1. (100) KMnP surface in P4/nmm, No. 129, 3.8-Å-thick slab: DFT (PBE) (remark: not the ground state) WF 3.29 eV
2. TiC in R-3m, No. 166, C_i⁰ center, +3% biaxial (111) strain, 32-atom supercell, C-rich conditions: optB86b-vdW (remark: doubtful: it includes the strain energy of another functional's geometry) formation energy E_f 2.78 eV
3. (001) Mg2ZnO3 surface in I4/mmm, No. 139, 12.7-Å-thick slab: DFT (PBE) computed E_g^dir 3.168 eV
4. (110) CsRbCl2 surface in P4/mmm, No. 123, 6.7-Å-thick slab: HSE06@PBE conduction band minimum below the vacuum level 0.95 eV
5. InSe in R3m, No. 160, sheet, 2 ML: PBE+D3(BJ) ionization potential 5.63 eV
6. (110) InAl2N3 surface in Cmc21, No. 36, 9.8-Å-thick slab: DFT (r2SCAN) average nearest-neighbor distance ⟨d_NN⟩ 1.893 angstrom, slab thickness between the outermost nuclei 8.080 angstrom, shortest nearest-neighbor distance 1.787 angstrom
7. Ge3Si3N8 in P-6, neutral Ge vacancy, 28-atom cell, from the pure elements: DFT (PBEsol) formation energy E_f 9.52 eV
8. (001) Fe2Mn surface in I4/mmm, No. 139, 15.9-Å-thick slab: DFT (r2SCAN) (remark: doubtful) WF 4.86 eV
9. CdIn2S4 in Fd-3m: DFT (r2SCAN) density 4.793 g cm⁻³, average nearest-neighbor distance ⟨d_NN⟩ 2.570 angstrom, length of lattice vector a 10.92 angstrom, average distance from Cd to its 4 nearest neighbors 2.547 angstrom; vs expt.: density = 4.85 g/cm³ (cadmoindite, given as specific gravity), a = 10.797 Å (spinel)
10. Ni3Sn in P63/mmc: DFT (PBE) average DOS within approximately ±0.4 eV of the Fermi level 0.761 states/eV per atom
11. SiO2 in Cc, No. 9: Tersoff (force field) average volume per atom 15.8 A^3/atom; vs expt.: volume = 14.74 Å³/atom (diffraction)
12. In3GaSe3S, sheet: DFT-LDA formation energy from the elements -0.51 eV per atom
13. In2GaSe3 in P1, No. 1, sheet, 1 layer thick: PBE+D3(BJ) conduction band minimum below the vacuum level 4.20 eV
14. ScAl2N3 in P63mc, neutral N vacancy (next to 4 Al), 48-atom cell: DFT (PBEsol) (remark: doubtful) net spin magnetization integrated over the cell 0.188 μB, largest local magnetic moment (spin contribution) 0.010 μB
15. (10-10) wurtzite AlP surface in P63mc, No. 186, 6.7-Å-thick slab: PET-MAD-S 1.6+D3(BJ) (machine-learned potential) surface energy γ 1.02 J/m2
16. cuprostibite (Cu2Sb), Pb_Sb center, 1 out of 8: r2SCAN+SOC (remark: doubtful: it includes the strain energy of another functional's geometry) substitutional energy 0.43 eV